DFT results

When orthorhombic I is calculated with HSEsol, the calculated minimum direct energy gap is 1.99 eV. When it is measured, the band gap is 1.3 eV.